Computed values

formula & space group & functional & result & expt. \\
\hline
Ta$_2$Pt$_2$GaAl & R3m & HSE06 & calculated least direct gap 1.43 eV; density 12.94 g/cm³; energy above competing phases 25 meV/atom & - \\
Na$_2$(NO$_3$)Cl & P2/c & HSE06 & calculated least direct gap 5.15 eV & - \\
LuCuSe$_2$ & P2/m & HSE06 & calculated least direct gap 2.01 eV & - \\
Pb$_3$SnSe$_3$I$_2$ & R3m & HSE06 & calculated least direct gap 1.08 eV & - \\
LiPbF$_3$ & P4mm & HSE06 & calculated least direct gap 5.51 eV & - \\
BaAuH & P4/nmm & HSE06 & calculated least direct gap 1.16 eV & - \\
2H-LiNbSe$_2$ & - & HSE06 & calculated least direct gap 1.70 eV & - \\
Ra3Co(CN)3 & P63/m & r2SCAN & calculated least direct gap 1.19 eV & - \\
β-indium sesquiselenide & R$\bar{3}$m & HSE06 & calculated least direct gap 0.88 eV & smallest direct gap 1.16 eV (β, in the basal plane, 300 K, optical absorption) \\
LiIO$_2$F$_2$ & Pnna & r2SCAN & calculated least direct gap 5.07 eV & - \\
AgZnVO4 & I-4 & HSE06 & calculated least direct gap 3.84 eV & - \\
Mg$_3$SnBr$_6$Cl$_2$ & P$\bar{3}$m1 & r2SCAN+rVV10 & calculated least direct gap 3.53 eV & - \\
LiAuC$_2$ & P$\bar{6}$m2 & HSE06 & calculated least direct gap 2.51 eV & - \\
Li$_2$CdSiO$_4$ & Pmn2$_1$ & HSE06 & calculated least direct gap 4.91 eV & - \\
AuAlS2 & I-42d & HSE06 & calculated least direct gap 1.91 eV & - \\
Rb$_2$ScInO$_4$ & P$\bar{3}$m1 & HSE06 & calculated least direct gap 4.21 eV & - \\
RbCuO$_2$ & Cmcm & HSE06 & calculated least direct gap 3.42 eV & - \\
RbGaSn$_2$O$_6$ & C2/m & r2SCAN & calculated least direct gap 3.11 eV & - \\
ordered Rb$_{0.5}$K$_{0.5}$Br & Fm$\bar{3}$m & HSE06 & calculated least direct gap 5.57 eV & - \\
Cs2CdO2 & I4/mmm & HSE06 & calculated least direct gap 3.11 eV & - \\
CsTeO$_3$ & Fm$\bar{3}$m & HSE06 & calculated least direct gap 1.72 eV & - \\
Ti$_2$O$_3$(CNO)$_2$ & C2/m & HSE06 & calculated least direct gap 3.42 eV & - \\
PdSeS & P21/c & r2SCAN+rVV10 & calculated least direct gap 0.88 eV & PdSeS (alloy, Pbca): band gap 0.65 eV \\
Sr$_2$CuSbI$_2$ & R3m & HSE06 & calculated least direct gap 2.04 eV & - \\